## SiP [C2/m], +1.5% uniaxial strain along [010]
LMBJ results
calculated smallest direct gap: 1.320 eV
lab value: unstrained SiP (Cmc21): band gap 1.71 eV

## Zn2Si2PAs3 [C2], +3% biaxial strain in the (001) plane
evGW0@r2SCAN results
calculated smallest direct gap: 1.769 eV

## tetragonal Ba2SeTe [P4/mmm]
PBEsol+D3 results
calculated smallest direct gap: 1.891 eV

## triclinic Bi5SbWO12 [P1]
DD-PBE0 results
calculated smallest direct gap: 3.568 eV

## rhombohedral thallous nitrate (TlNO3) [R3m], with the lattice vectors of KNO3
vdW-DF-cx results
calculated smallest direct gap: 2.711 eV

## InBr2I [P63/mmc]
PBEsol results
calculated smallest direct gap: 1.097 eV

## trigonal lithium indium sulfide (LiInS2) [P3m1]
HSEsol results
calculated smallest direct gap: 3.524 eV
hole eff. mass (directional harmonic avg.): 0.608 m_0
lab value: LiInS2 (orthorhombic wurtzite-type (beta-NaFeO2 type), Pna21): band gap 3.72 eV (single crystal, 80 K, optical absorption edge)

## rhombohedral As2SSe2 [R-3m], ε_biax = -0.75% in the (0001) plane
r2SCAN+D3(BJ) results
calculated smallest direct gap: 0.676 eV

## ZrSn2S5Se [P3m1], +0.8% biaxial strain in the (0001) plane
HSE06+D3(BJ) results
calculated smallest direct gap: 1.915 eV
energy difference ΔE with respect to the unstrained lattice: 1.468 meV per atom
average in-plane stress (σxx + σyy)/2 (tensile > 0): 1.315 GPa

## GaAl2As3 [P31m]
HSE06 results
calculated smallest direct gap: 1.929 eV

## rhombohedral Pb2Bi2STe4 [R3m]
mBEEF results
calculated smallest direct gap: 0.400 eV

## tetragonal Na2SrSbF [P4/mmm], with the lattice vectors of Na2SrBiF
GW (G₀W₀@PBEsol) results
calculated smallest direct gap: 1.855 eV

## tetragonal InGa2AlSb4 [I-4], +3% strain applied along the [110] axis
HSE06 results
calculated smallest direct gap: 0.783 eV
energy difference ΔE with respect to the unstrained lattice: 6.620 meV per atom
uniaxial tensile stress (negative in compression): 2.294 GPa

## tetragonal Al7NP6 [I-4m2]
DD-r2SCANH results
calculated smallest direct gap: 2.543 eV

## Li2Ga2Se3Te [C2]
EV93 results
calculated smallest direct gap: 2.508 eV

## Cs2SrMg2S4 [C2/m]
HSE06 results
calculated smallest direct gap: 3.744 eV